Computed values

## Hf4Ni4Si3Ge in P-43m
MACE-MPA-0 (machine-learned potential) results
Hill shear modulus: 76.38 GPa
Hill-averaged Young's modulus: 197.5 GPa
max. Γ phonon freq. (computed cell): 314.3 cm-1
energy of mixing ΔE_mix (reference states: HfNiSi and HfNiGe, both in space group F-43m): 1.309 meV per atom

## zinc-blende SiGe
DFT (PBE) results
Hill shear modulus: 56.44 GPa
Hill-averaged Young's modulus: 135.1 GPa
elastic stiffness constant C11: 131.2 GPa
elastic stiffness constant C12: 45.57 GPa
elastic stiffness constant C44: 67.91 GPa
Poisson's ratio (Hill): 0.196

## BaSrZr2O6 in I-42m
rigid-ion Morse (force field) results
Hill shear modulus: 97.78 GPa
Hill-averaged Young's modulus: 243.2 GPa
elastic stiffness constant C11: 252.8 GPa
elastic stiffness constant C12: 99.69 GPa
elastic stiffness constant C13: 87.90 GPa
elastic stiffness constant C33: 387.3 GPa

## Li4Ag2InBi in R3m
MACE-MPA-0 (machine-learned potential) results
Hill shear modulus: 13.78 GPa
Hill-averaged Young's modulus: 36.60 GPa
elastic stiffness constant C11: 71.85 GPa
elastic stiffness constant C12: 23.08 GPa
elastic stiffness constant C13: 13.23 GPa
elastic stiffness constant C33: 75.82 GPa

## Mo2S2SeTe in Pm
SevenNet-0+D3(BJ) (machine-learned potential) results
Hill shear modulus: 16.08 GPa
Hill-averaged Young's modulus: 43.99 GPa
Poisson's ratio (Hill): 0.368

## ScHf4N5 in I4/m
MACE-MPA-0 (machine-learned potential) results
Hill shear modulus: 150.5 GPa
Hill-averaged Young's modulus: 381.0 GPa
elastic stiffness constant C11: 489.8 GPa
elastic stiffness constant C12: 170.6 GPa
elastic stiffness constant C13: 153.1 GPa
elastic stiffness constant C33: 508.9 GPa

## Cu4SeSO10 in Cm
MACE-MPA-0 (machine-learned potential) results
Hill shear modulus: 17.74 GPa
Hill-averaged Young's modulus: 48.59 GPa
max. Γ phonon freq. (computed cell): 1099 cm-1
energy of mixing ΔE_mix (reference states: Cu2SO5 and Cu2SeO5, both in space group C2/m): 4.659 meV per atom

## In2Sb2SeTe5 in Cm
PET-OMat-S (machine-learned potential) results
Hill shear modulus: 4.59 GPa
Hill-averaged Young's modulus: 12.24 GPa
Poisson's ratio (Hill): 0.333
longitudinal sound velocity vl (polycrystalline): 1.782 km s⁻¹
transverse acoustic velocity vT in polycrystalline form: 0.892 km s⁻¹
elastic-constant Debye temperature TD: 91.74 K

## LuTiB2O6 in R-3
SevenNet-l3i5 (machine-learned potential) results
Hill shear modulus: 61.15 GPa
Hill-averaged Young's modulus: 162.7 GPa
max. Γ phonon freq. (computed cell): 1152 cm-1
energy of mixing ΔE_mix (reference states: LuBO3 and TiBO3, both in space group R-3c): 6.694 meV per atom

## HfTi2VO8 in P-1
SevenNet-l3i5 (machine-learned potential) results
Hill shear modulus: 91.57 GPa
Hill-averaged Young's modulus: 240.8 GPa
max. Γ phonon freq. (computed cell): 761.1 cm-1
energy of mixing ΔE_mix (reference states: Ti3VO8 and Hf3VO8, both in space group C2/m): 7.551 meV per atom
Poisson's ratio (Hill): 0.315
longitudinal sound velocity vl (polycrystalline): 7.741 km s⁻¹

## ZrWO5 in Cc
CHGNet 0.3.0+D3(BJ) (machine-learned potential) results
Hill shear modulus: 45.25 GPa
Hill-averaged Young's modulus: 115.2 GPa
Poisson's ratio (Hill): 0.273
longitudinal sound velocity vl (polycrystalline): 4.673 km s⁻¹
transverse acoustic velocity vT in polycrystalline form: 2.613 km s⁻¹
elastic-constant Debye temperature TD: 371.1 K

## Ga4TeS3Se2 in P1
MACE-MPA-0 (machine-learned potential) results
Hill shear modulus: 19.32 GPa
Hill-averaged Young's modulus: 48.01 GPa
max. Γ phonon freq. (computed cell): 311.1 cm-1
energy of mixing ΔE_mix (reference states: Ga2S2Se and Ga2Te2Se, both in space group Cc): 31.06 meV per atom
Poisson's ratio (Hill): 0.243
longitudinal sound velocity vl (polycrystalline): 3.660 km s⁻¹

## Si2SnGe in P-4m2
DFT (r2SCAN) results
Hill shear modulus: 50.76 GPa
Hill-averaged Young's modulus: 123.3 GPa
energy of mixing ΔE_mix (reference states: SiSn and SiGe, both in space group F-43m): 40.02 meV per atom
Poisson's ratio (Hill): 0.215
longitudinal sound velocity vl (polycrystalline): 5.734 km s⁻¹
transverse acoustic velocity vT in polycrystalline form: 3.455 km s⁻¹

## Al3GaN2P2 in Pm
MACE-MPA-0 (machine-learned potential) results
Hill shear modulus: 48.56 GPa
Hill-averaged Young's modulus: 126.0 GPa
max. Γ phonon freq. (computed cell): 556.3 cm-1
energy of mixing ΔE_mix (reference states: Ga2NP and Al2NP, both in space group Pmn21): 22.51 meV per atom
Poisson's ratio (Hill): 0.298
empirically predicted hardness HV: 7.332 GPa

## Sc4Al3Ru in Im-3m
DFT (PBE) results
Hill shear modulus: 55.53 GPa
Hill-averaged Young's modulus: 139.1 GPa
energy of mixing ΔE_mix (reference states: ScRu and ScAl, both in space group Pm-3m): -35.20 meV per atom
Poisson's ratio (Hill): 0.253
longitudinal sound velocity vl (polycrystalline): 6.448 km s⁻¹
transverse acoustic velocity vT in polycrystalline form: 3.709 km s⁻¹

## zinc-blende GaSb in F-43m
DFT (PBEsol) results
Hill shear modulus: 30.98 GPa
Hill-averaged Young's modulus: 77.33 GPa
elastic stiffness constant C11: 80.30 GPa
elastic stiffness constant C12: 36.59 GPa
elastic stiffness constant C44: 39.14 GPa
Poisson's ratio (Hill): 0.248
observed: shear modulus 34 GPa (polycrystal, 298 K), Young's modulus 76 GPa (sphalerite), C11 88.39 GPa (298 K, ultrasonic wave velocities), C12 40.23 GPa (single crystal, 300 K), C44 44.4 GPa, Poisson's ratio 0.31 (zincblende)

## Pd6Bi3SbSe4 in Cm
PET-OMAD-S (machine-learned potential) results
Hill shear modulus: 15.04 GPa
Hill-averaged Young's modulus: 42.06 GPa
max. Γ phonon freq. (computed cell): 235.3 cm-1
energy of mixing ΔE_mix (reference states: Pd3Bi2Se2 and Pd3Sb2Se2, both in space group C2/m): -6.467 meV per atom
Poisson's ratio (Hill): 0.399
longitudinal sound velocity vl (polycrystalline): 3.044 km s⁻¹

## cubic SrSnO3 in Pm-3m
DFT (PBEsol) results
Hill shear modulus: 94.41 GPa
Hill-averaged Young's modulus: 235.8 GPa
elastic stiffness constant C11: 306.9 GPa
elastic stiffness constant C12: 81.54 GPa
elastic stiffness constant C44: 83.88 GPa
Poisson's ratio (Hill): 0.249

## Ag2NiSn in Pmn2_1
PET-OMat-S (machine-learned potential) results
Hill shear modulus: 19.18 GPa
Hill-averaged Young's modulus: 54.00 GPa
Poisson's ratio (Hill): 0.408
longitudinal sound velocity vl (polycrystalline): 3.584 km s⁻¹
transverse acoustic velocity vT in polycrystalline form: 1.413 km s⁻¹
elastic-constant Debye temperature TD: 185.5 K

## BiSbSe3 in R3m
PBE+D3(BJ) results
Hill shear modulus: 25.38 GPa
Hill-averaged Young's modulus: 63.00 GPa
elastic stiffness constant C11: 90.03 GPa
elastic stiffness constant C12: 24.50 GPa
elastic stiffness constant C13: 25.69 GPa
elastic stiffness constant C33: 48.37 GPa

## MgZnCd3O5 in Cm
SevenNet-0 (machine-learned potential) results
Hill shear modulus: 26.27 GPa
Hill-averaged Young's modulus: 72.57 GPa
max. Γ phonon freq. (computed cell): 494.6 cm-1
energy of mixing ΔE_mix (reference states: MgZn4O5 and MgCd4O5, both in space group Cm): 9.019 meV per atom
Poisson's ratio (Hill): 0.381
longitudinal sound velocity vl (polycrystalline): 4.939 km s⁻¹

## CoNiAl2 in Pmma
MEAM (force field) results
Hill shear modulus: 82.79 GPa
Hill-averaged Young's modulus: 212.0 GPa
Poisson's ratio (Hill): 0.280
longitudinal sound velocity vl (polycrystalline): 6.719 km s⁻¹
transverse acoustic velocity vT in polycrystalline form: 3.712 km s⁻¹
elastic-constant Debye temperature TD: 540.0 K

## Zr4GaAl3 in Pmmm
MACE-MPA-0 (machine-learned potential) results
Hill shear modulus: 55.92 GPa
Hill-averaged Young's modulus: 143.0 GPa
max. Γ phonon freq. (computed cell): 293.1 cm-1

## AlIn2Ga5As8 in Cm
MACE-MPA-0 (machine-learned potential) results
Hill shear modulus: 27.34 GPa
Hill-averaged Young's modulus: 71.17 GPa
max. Γ phonon freq. (computed cell): 327.8 cm-1
energy of mixing ΔE_mix (reference states: In3Ga5As8 and Al3Ga5As8, both in space group Cm): 6.042 meV per atom
Poisson's ratio (Hill): 0.302
empirically predicted hardness HV: 4.128 GPa